Calculated properties

crystal; space group; experiment; method; mean atomic volume [A^3/atom]
LiCrGe2O6; C2/c; LiCrGe2O6 (P21/c): volume = 10.79 Å³/atom (295 K, diffraction); r2SCAN meta-GGA; 11
Mg2AgGaS4; I-42m, #121; -; DFT-LDA; 21
IrSF; P3m1, #156; -; SevenNet-l3i5+D3(BJ) (machine-learned potential); 16
ordered Mg0.5Hg0.5Se; Cm, #8; -; r2SCAN meta-GGA; 28
BaPtTe; P63/mmc, #194; -; r2SCAN meta-GGA; 29
Rb2K2AuBr2Cl; P2/m, #10; -; r2SCAN meta-GGA; 38
Ba3SbClBr2; P4/mmm; -; PET-MAD-S 1.6 (machine-learned potential); 44
rutile tungsten(IV) oxide; -; WO2 (P21/c): volume = 11.09 Å³/atom (diffraction); PET-OMAD-S (machine-learned potential); 11
Nb4Co2Ag; Cmmm, #65; -; r2SCAN+rVV10; 15
CsRbNbVN4; F-43m, #216; -; DFT-LDA; 19
TiIrGe; P-62m, #189; -; PET-MAD-S 1.6 (machine-learned potential); 15
ordered MgTe0.75S0.25; Amm2, #38; -; PET-MAD-S 1.6+D3(BJ) (machine-learned potential); 31